DFT-PBEsol run on AlFeRuMn [F4̄3m, no. 216] (remark: not the ground state) finished: elastic stiffness c12 = 160.1 GPa, elastic stiffness c44 = 163.4 GPa, largest on-site spin moment = 2.370 Bohr magnetons, VRH Poisson's ratio = 0.255, polycrystalline longitudinal elastic wave velocity vl = 6.899 km/s, transverse elastic wave velocity in the polycrystal = 3.955 km/s
DFT-PBEsol run on UCoSb [F-43m] finished: elastic stiffness c12 = 64.95 GPa, elastic stiffness c44 = 32.78 GPa, largest on-site spin moment = 1.759 Bohr magnetons, transverse elastic wave velocity in the polycrystal = 2.143 km/s, Debye temperature derived from elastic moduli = 262.6 K
DFT-PBEsol run on Zn₂Co₃Nb₂ [R3̄m, no. 166], ferromagnetic order finished: elastic stiffness c12 = 142.2 GPa, elastic stiffness c13 = 102.4 GPa, elastic stiffness c33 = 260.1 GPa, elastic stiffness c44 = 23.35 GPa, VRH Poisson's ratio = 0.382, polycrystalline longitudinal elastic wave velocity vl = 5.134 km/s
rSCAN run on Pt₃Co [P4/mmm, no. 123] finished: elastic stiffness c12 = 127.7 GPa, elastic stiffness c13 = 192.1 GPa, elastic stiffness c33 = 330.4 GPa, elastic stiffness c44 = 100.4 GPa, largest on-site spin moment = 2.210 Bohr magnetons, VRH Poisson's ratio = 0.332; vs observed: Pt3Co (Pm-3m): ordered moment 1.64 μB (for Co, polarized neutron diffraction)